Calculated properties

Crystal	Symmetry	Case	Method	Remark	Result	lab value
BeTe	F-43m	-	HSE12	-	calculated band gap 2.9 eV	band gap 2.8 eV (zinc blende, 300 K, indirect, optical reflection)
PbSbO2Cl	Cmcm	-	MACE-MPA-0 (machine-learned potential)	-	volume 20 Å³ per atom	volume 18.69 Å³/atom (diffraction)
LaMnSbO6	P312	-	optB86b-vdW+U	doubtful	hole mass (harmonic mean over directions) 3.381 m_e	-
YAu5	P4/mmm	-	r2SCAN-L	-	density of states within about 0.2 eV of the Fermi level 0.318 states/eV per atom	-
Cs3KPt2H4	P-4m2	-	GGA-PBEsol	-	mean electron effective mass 0.67 electron masses	-
Ag2ZnSiO4	I-42m	-	r²SCAN	without LO-TO splitting	highest zone-center phonon frequency 876 cm⁻¹	-
TeO2	Fdd2	+1% uniaxial strain along [010]	SOGGA	doubtful: it relaxed to a cell whose proportions differ from the given one's by over 8%	volume 15 Å³ per atom	unstrained TeO2 (P41212): volume 14.66 Å³/atom (diffraction)
TaW3CN3	Pmm2	on the lattice of VW3CN3	HSE	-	calculated band gap 0.0 eV	-
LiHfRhPb	F-43m	-	r²SCAN	doubtful	mean electron effective mass 2.20 electron masses	-
LiTi2C	R3m	-	rMS-RPBEl	-	density of states within about 0.2 eV of the Fermi level 0.883 states/eV per atom; mean Fermi velocity 1.960 10⁵ m/s	-
zinc-blende MgSe	F-43m	-	WC	doubtful: it includes the strain energy of another functional's geometry	energy relative to the NiAs type structure 41.03 meV/atom	-
B1 HfC	-	+3% biaxial strain in the (111) plane, other dimensions held	SG4	-	density of states within about 0.2 eV of the Fermi level 0.149 states/eV per atom; energy relative to the unstrained cell 40.26 meV/atom; mean in-plane stress, positive in tension 16.62 GPa	-
CdSnSb2	I-42d	-	r²SCAN	-	lattice constant a 6.568 Å; lattice constant c 12.97 Å; density 5.633 g/cm³; mean distance to the nearest neighbour 2.830 Å; shortest distance from Cd to its first shell of neighbours 2.827 Å; longest distance from Cd to its first shell of neighbours 2.827 Å	-
In3BP4	P-4m2	-	GGA-PBEsol	-	volume 21 Å³ per atom	-
Zr2MnVPt4	Cmmm	-	r2SCAN+rVV10	-	calculated band gap 0.0 eV	-
ZnAg3Zr4Bi4	I4mm	on the lattice of Mg3ZnZr4Bi4	PET-OMat-S (machine-learned potential)	-	lowest optical phonon at the zone centre (negative if imaginary) 53.54 cm⁻¹	-
MgTa2O6	P42/mnm	+1.6% uniaxial strain along [110], other dimensions held	GGA-PBEsol	-	calculated band gap 2.9 eV	MgTa2O6 (P42/mnm): optical gap 4.28 eV (at an unstated temperature, from the absorption edge in transmission, on a single crystal)
AgRu7	P4/mmm	-	HSE	-	volume 14 Å³ per atom	-
Sr2LiO2Br	R-3m	-	HISS+SOC	-	calculated band gap 5.1 eV	-
ZrTi2O	Imma	-	SevenNet-l3i5 (machine-learned potential)	-	Poisson's ratio (Hill average) 0.339; longitudinal speed of sound in a polycrystal 5.329 km/s; transverse speed of sound in a polycrystal 2.631 km/s; elastic Debye temperature 352.7 K	-
TaCoGe	P4/nmm	+0.75% uniaxial strain along [001]	r2SCAN+SOC	-	density of states within about 0.2 eV of the Fermi level 0.367 states/eV per atom; energy relative to the unstrained cell 0.762 meV/atom; uniaxial stress, positive in tension 2.248 GPa	-
MoP2	C2/m	-3% biaxial strain in the (001) plane	r²SCAN	-	energy relative to the unstrained cell 31.76 meV/atom; mean in-plane stress, positive in tension -12.29 GPa	-
TaReS3Te	P3m1	-	optB86b-vdW	-	volume 20 Å³ per atom	-
Hf2PdNi3Al2	P-4m2	-	PET-OMat-S (machine-learned potential)	-	elastic constant C11 189.1 GPa; elastic constant C12 141.3 GPa; elastic constant C13 140.9 GPa; elastic constant C33 193.4 GPa; elastic constant C44 -0.13 GPa	-